When the (0 0 1) facet of Ag2PO4 in Fddd, no. 70 (11.8 Å film) is calculated with LDA, the calculated energy gap is 0.0 eV.

We ran rVV10 on an ultrathin sheet of SnMn2S6 in C2/m, no. 12 (1 layer) and found that its calculated energy gap is 0.3 eV.

When the (0 0 1) facet of Al3Ir2Ca2 in C2/m, no. 12 (12.8 Å film) is calculated with N12, the calculated energy gap is 0.0 eV.

We ran HSE06 on Mg2KCsSbAs in Imm2, no. 44 and found that its calculated energy gap is 1.6 eV.

When the (1 1 0) facet of MnTi2Zr in P4/mmm, no. 123 (6.4 Å film) is calculated with LDA, the calculated energy gap is 0.0 eV.

We ran HISS on the (1 0 0) facet of SnAg2BeS4 in I-42m, no. 121 (13.1 Å film) and found that its calculated energy gap is 1.8 eV.

We ran r²SCAN+SOC on the (10-10) surface of RuB in P63/mmc (12.3 Å film) and found that its calculated energy gap is 0.0 eV.

When the (11-20) facet of Cd2KCsSb2 in P-3m1, no. 164 (7.2 Å film) is calculated with PBEsol+D3(BJ), the calculated energy gap is 0.4 eV.

We ran HSE06 on InAl2Co3Ir3Hf3 in Imm2, no. 44 and found that its calculated energy gap is 0.0 eV.

We ran HISS+SOC on the (1 0 0) facet of CaBaSi in Pnma, no. 62 (16.9 Å film) and found that its calculated energy gap is 0.2 eV.

We ran MS2 on vanadium in Im-3m, no. 229 and found that its calculated energy gap is 0.0 eV. In experiments on it, the band gap is 0 eV (a metal, no gap).

When a (10-10)-oriented film of ZnPtSr (about 12 Å thick (on the ordered crystal's own axes), with La for the outermost Sr) is calculated with PBEsol, the calculated energy gap is 0.0 eV.

When bowieite (rhodium(III) sulfide) is calculated with PBEsol, the calculated energy gap is 0.2 eV. Experiment gives Rh2S3 (Pbcn) a band gap of 0.8 eV (300 K, thermal activation).

When the (0 0 1) facet of TiZrN in C2/m, no. 12 (19.7 Å film) is calculated with HSE06, the calculated energy gap is 0.0 eV.

We ran HSE12s on a (110)-oriented film of Rh4Ir (about 8 Å thick ({210} on the underlying cubic axes)) and found that its calculated energy gap is 0.0 eV.

We ran HSE06 on the (100) surface of Si2C in I-4m2 (4.9 Å film) and found that its calculated energy gap is 0.0 eV.